Within DFT (r2SCAN), Li3AsO4 (Pmn21) is found to have a formation energy from the elements of -2.09 eV/atom. Experiment gives it a formation enthalpy of -1702 kJ/mol (298 K, Barin's thermochemical tables).
Within DFT-PBE, rubidium platinum boride (RbPt3B2) (P6/mmm) is found to have a formation energy from the elements of -0.15 eV/atom.
Within DFT (r2SCAN), HfNiP (I41md) is found to have a formation energy from the elements of -1.15 eV/atom.
Within r2SCAN+U, cadmium vanadium fluoride (CdVF4) (P2_1/c) is found to have a formation energy from the elements of -2.73 eV/atom.